Computed values

* Cr₃AlC₂ in No. 194: r2SCAN calculated band gap 0.00 eV
* Cs₃OBr in No. 194: HSE06 calculated band gap 2.88 eV
* PbSb2O6-type calcium metaantimonate: G0W0 with spin-orbit coupling calculated band gap 5.60 eV; vs experimental value: band gap 5.0 eV (powder, optical)
* HfVO₄ in No. 12: HSE06 calculated band gap 3.16 eV
* SrBi₂Se₄ in No. 166: rev-vdW-DF2 calculated band gap 0.53 eV
* Cd₄TeSeS₂ in No. 82: HSE06 calculated band gap 1.68 eV
* Cs₂B₁₂I₁₂ in No. 148: HSE06 calculated band gap 2.68 eV
* GaAl2N3 in Cmc21: HSE06 calculated band gap 4.78 eV; vs experimental value: GaAl2N3 (alloy, P63mc): band gap 4.87 eV (film, optical transmittance and reflectance)
* calcium orthostannate (Ca₂SnO₄) in No. 61, non-spin-polarized: r2SCANh calculated band gap 4.69 eV; vs experimental value: Ca2SnO4 (Pbam): band gap 5.05 eV
* Ga2O3 in Cc: HSE06 calculated band gap 3.97 eV; vs experimental value: Ga2O3 (C2/m): band gap 4.8 eV
* Na4BaAs2 in R-3m: r2SCAN+rVV10 calculated band gap 1.14 eV
* MgIn₂Se₂S₂ in No. 166: HSE06 calculated band gap 2.13 eV
* rhombohedral BiAlO3 in R3c: r2SCANh calculated band gap 4.21 eV
* ScAsO₃ in No. 160: HSE06 calculated band gap 5.66 eV
* Mg₂CdZnS₄ in No. 121: HSE06 calculated band gap 3.50 eV
* RbInTe in No. 63: HSE06 calculated band gap 0.14 eV
* Sr₂Ru₃O₈ in No. 12: r2SCAN calculated band gap 0.50 eV
* pinchite (Hg₅O₄Cl₂): r2SCAN+rVV10 calculated band gap 0.58 eV
* YBiO₃ in No. 161: HSE06 calculated band gap 4.25 eV; vs experimental value: YBiO3 (defective fluorite-type cubic, Fm-3m): smallest direct gap 3.6 eV (film, spectroscopic ellipsometry and optical transmission)
* Hg₂Cd₃SeS₄ in No. 44: HSE06 calculated band gap 1.15 eV
* Zr5Se8 in Cm: r2SCAN+rVV10 calculated band gap 0.00 eV
* CdAlSbS in Pca21: HSE06 calculated band gap 1.93 eV
* NaAgF₄ in No. 140: an optimally tuned hybrid with spin-orbit coupling calculated band gap 5.49 eV
* BaP₈ in No. 2: HSE06 calculated band gap 1.44 eV
* HgSbAs in No. 160: rev-vdW-DF2 calculated band gap 0.00 eV
* Mn3Pd5 in Cmmm: r2SCAN calculated band gap 0.00 eV
* Ge₂TeS in No. 11: G0W0 with spin-orbit coupling calculated band gap 0.97 eV
* Ni₂RhP in No. 121: r2SCAN calculated band gap 0.00 eV
* RuAsSe in No. 14: G0W0 with spin-orbit coupling calculated band gap 0.97 eV
* Sc₇In₃N₂ in No. 139: HSE06 calculated band gap 0.00 eV
* KCuZnTe2 in I-4m2: HSE06 calculated band gap 1.96 eV
* ScNi₅P₂ in No. 71: r2SCAN calculated band gap 0.00 eV